Task: estimate the rev-vdW-DF2 result for NiMo2TiSi4 (Pm) (ε = -3% along [100], all other strain components zero).
Answer: density of states N(E) averaged over approximately E_F ± 0.2 eV 0.485 states/eV per atom

Task: estimate the DFT-PBEsol result for ordered AlP0.2As0.8 (R3m) (using the Ga5PAs4 cell parameters).
Answer: average electron effective mass 0.31 m_e

Task: estimate the SevenNet-l3i5 (machine-learned potential) result for ordered Sc0.5Al0.25In0.25N (Pmm2).
Answer: atomic volume 11 Å³/atom

Task: estimate the PW91 result for In4Cu3Co (P3m1).
Answer: density of states N(E) averaged over approximately E_F ± 0.2 eV 0.687 states/eV per atom, spin polarisation in the vicinity of the Fermi level -42.71 % and largest on-site spin moment 1.272 μ_B

Q: What does DFT-PBE give for body-centered cubic Nb ((001) plane strained biaxially by +2%) (remark: doubtful)?
A: The E(ε) − E(0) is 9.544 meV per atom.

Task: estimate the PET-OMat-S+D3(BJ) (machine-learned potential) result for ordered GaTe0.5Se0.5 (P-6m2).
Answer: bulk modulus K 29 GPa

Task: estimate the PBE+D3(BJ) result for CoNbS4 (P-6m2).
Answer: atomic volume 17 Å³/atom

Q: What does DFT-PBEsol give for ordered In0.5Ga0.375Al0.125N (P-4) (+3% equibiaxial strain in (001), other strain components zero)?
A: The harmonic mean of the directional hole effective masses is 0.141 m_e, the E(ε) − E(0) is 23.68 meV per atom and the mean in-plane stress (negative in compression) is 9.222 GPa.

Q: What does r2SCAN+rVV10 give for BN (P-6m2)?
A: The lowest optical phonon frequency at Γ (imaginary shown as negative) is 55.06 cm⁻¹.

Q: What does DFT-PBE give for ordered ZnGa0.5Al1.5O4 (Cm) (-2% axial strain in the [001] direction)?
A: The computed band-gap energy is 2.2 eV.

Task: estimate the DFT-PBEsol result for Mo2Ti2CN (I-4m2) (at 3 GPa).
Answer: density of states N(E) averaged over approximately E_F ± 0.2 eV 0.799 states/eV per atom

Task: estimate the MACE-MPA-0 (machine-learned potential) result for ordered VTa0.5Nb0.5O4 (C2/m) (-3% axial strain in the [100] direction).
Answer: atomic volume 11 Å³/atom

Task: estimate the DFT-PBE result for Al5GaP3As3 (Cm).
Answer: a-axis length 20.64 Å, cell length b 3.973 Å, unit-cell edge length c 6.881 Å, ρ_calc 3.261 g/cm^3, nearest-neighbor distance averaged over all atoms 2.411 Å and lattice parameter β (conventional cell) 109.5 °

Q: What does TPSS give for PbCaTe2 (P4/mmm) ((001) plane strained biaxially by +0.8%) (remark: doubtful)?
A: The harmonic mean of the directional hole effective masses is 0.188 m_e.

When GaN (P63mc) is measured, the shear modulus is 121 GPa (wurtzite, single crystal, indentation), the Young's modulus is 323 GPa (single crystal, 298 K), the C11 is 390 GPa (wurtzite, single crystal, bulk), the C12 is 145 GPa (single crystal, 300 K) and the C13 is 106 GPa (single crystal, 300 K).
Q: What does r2SCAN+D3(BJ) give for alpha-GaN?
A: The VRH shear modulus G is 115.3 GPa, the Young's modulus E in the Hill approximation is 290.4 GPa, the stiffness matrix element C11 is 373.2 GPa, the stiffness matrix element C12 is 136.9 GPa and the stiffness matrix element C13 is 102.5 GPa.

As measured, ScN (Fm-3m) has a formation enthalpy of -75 kcal/mol, or -1.63 eV/atom (298 K).
Task: estimate the DFT-PBE result for rock-salt ScN (Fm-3m).
Answer: formation energy from the elements -1.9 eV atom⁻¹

Task: estimate the GFN1-xTB (tight binding) result for Ge2C3 (R-3m) (at 3 GPa).
Answer: atomic volume 11 Å³/atom

Task: estimate the PW91 result for ordered Hf0.75Zr0.25O2 (Cmmm).
Answer: computed band-gap energy 3.4 eV

Task: estimate the DFT-PBEsol result for ordered Ga0.75Al0.25Sb0.25P0.25As0.5 (Pm).
Answer: a-axis length 5.707 Å, cell length b 4.049 Å, unit-cell edge length c 8.104 Å, ρ_calc 4.777 g/cm^3, nearest-neighbor distance averaged over all atoms 2.435 Å and lattice parameter β (conventional cell) 90.06 °

Q: What does AM05 give for NbP (P63/mmc) (NiAs-type before relaxation)?
A: The density of states N(E) averaged over approximately E_F ± 0.2 eV is 0.393 states/eV per atom and the relative energy E_rel (reference: I41md structure) is 55.45 meV per atom.

Task: estimate the SCAN result for Sn2Mn3Ti3 (P-6m2) (+1% axial strain in the [0001] direction) (remark: doubtful).
Answer: net magnetic moment μ 0.8 Bohr magnetons per atom

Task: estimate the DFT (LDA) result for WSSe (P-3m1).
Answer: atomic volume 18 Å³/atom

Q: What does MACE-MPA-0 (machine-learned potential) give for TaIrO4 (P21/c)?
A: The formation energy from the elements is -1.8 eV atom⁻¹.

Task: estimate the SevenNet-l3i5 (machine-learned potential) result for FeCdO2 (P4/mmm).
Answer: VRH shear modulus G 37.73 GPa, Young's modulus E in the Hill approximation 103.6 GPa, stiffness matrix element C11 253.0 GPa, stiffness matrix element C12 164.4 GPa, stiffness matrix element C13 73.46 GPa and stiffness matrix element C33 162.9 GPa

Task: estimate the PBE+D3(BJ) result for SnSSe (P63mc).
Answer: atomic volume 24 Å³/atom

Task: estimate the DFT-PBEsol result for Pb2TiSnO6 (P4mm) (-0.5% uniaxial strain along [001]).
Answer: atomic volume 13 Å³/atom

Task: estimate the DFT-PBEsol result for ordered ZnGa1.5Al0.5O4 (R-3m) ((0001) plane strained biaxially by -0.75%).
Answer: harmonic mean of the directional hole effective masses 1.944 m_e, E(ε) − E(0) 1.581 meV per atom and mean in-plane stress (negative in compression) -3.029 GPa

Q: What does DFT-r2SCAN give for HfZr2TiO8 (C222) (-2% uniaxial strain along [100])?
A: The computed band-gap energy is 3.5 eV.

Q: What does GFN1-xTB (tight binding) give for HfTi5N6 (C2/m) (+1.6% uniaxial strain along [100], other dimensions held)?
A: The E(ε) − E(0) is 3.126 meV per atom and the axial stress under uniaxial loading (tensile positive) is 5.519 GPa.

Q: What does DFT-PBEsol give for Si5C3Ge2 (R3m) ((0001) plane strained biaxially by +1%)?
A: The a-axis length is 3.274 Å, the unit-cell edge length c is 44.16 Å, the ρ_calc is 3.909 g/cm^3, the nearest-neighbor distance averaged over all atoms is 1.992 Å, the shortest center-to-vertex distance in the Ge coordination polyhedron is 2.294 Å and the maximum first-shell bond length around germanium is 2.397 Å.

Task: estimate the DFT-PBEsol result for AgWK2Br6 (Fm-3m).
Answer: a-axis length 10.57 Å, ρ_calc 4.774 g/cm^3, nearest-neighbor distance averaged over all atoms 2.802 Å, shortest center-to-vertex distance in the K coordination polyhedron 3.739 Å and maximum first-shell bond length around potassium 3.739 Å

Task: estimate the PBE+D3(BJ) result for Zr2SSe3 (P3m1).
Answer: atomic volume 24 Å³/atom